Simulation summary

* NiS2, film with its surfaces parallel to the (100) planes, about 9 Å thick, with O for the outermost S: SOGGA density of states within about 0.2 eV of the Fermi level 0.626 states/eV per atom
* GaPt2Zr2(100) surface [C2/c, no. 15], 17.7 Å film: r2SCAN+SOC density of states within about 0.2 eV of the Fermi level 0.731 states/eV per atom
* Zn3Pt(100) surface [Pmmn, no. 59], 6.5 Å film: OFR2 density of states within about 0.2 eV of the Fermi level 0.363 states/eV per atom
* D03 Fe3Ge: MGGAC density of states within about 0.2 eV of the Fermi level 0.865 states/eV per atom, mean Fermi velocity 3.313 10⁵ m/s, spin polarisation near the Fermi level -59.62 %, largest spin moment on one atom 2.707 μB [experimental value: Fe3Ge (Pm-3m): ordered moment = 2.2 μB (for Fe, magnetization and Mossbauer spectroscopy)]
* V5Ge [Cmmm], (100) surface, 6.2 Å film: SG4 density of states within about 0.2 eV of the Fermi level 1.299 states/eV per atom
* InCuAgPd2 [R3m, no. 160]: HSE06 hybrid DFT density of states within about 0.2 eV of the Fermi level 0.303 states/eV per atom
* Co4Pt5Zn [P4/mmm], (110) surface, 3.8 Å film: r2SCAN meta-GGA density of states within about 0.2 eV of the Fermi level 0.785 states/eV per atom, spin polarisation near the Fermi level -62.65 %, largest spin moment on one atom 2.279 μB
* In3RhIr2Mg3 [P-62m, no. 189]: HISS density of states within about 0.2 eV of the Fermi level 0.282 states/eV per atom
* Ag2RhF8(100) surface [C2/m, no. 12], 14.5 Å film: r2SCAN meta-GGA (remark: doubtful: the cells may be in different spin or electronic states, so their differences needn't come from the stated change) density of states within about 0.2 eV of the Fermi level 0.504 states/eV per atom, spin polarisation near the Fermi level -59.23 %
* Ni2SrSi2N(100) surface [I4/mmm, no. 139], 7.6 Å film: DFT (PBEsol) density of states within about 0.2 eV of the Fermi level 0.399 states/eV per atom
* ZnNi4, film with its surfaces parallel to the (110) planes, about 12 Å thick ({210} on the underlying cubic axes), with Pt for the outermost Ni: HISS density of states within about 0.2 eV of the Fermi level 0.217 states/eV per atom, spin polarisation near the Fermi level 7.97 %, largest spin moment on one atom 0.941 μB
* Al5CuRu4 [P4/mmm, no. 123]: BEEF-vdW density of states within about 0.2 eV of the Fermi level 0.567 states/eV per atom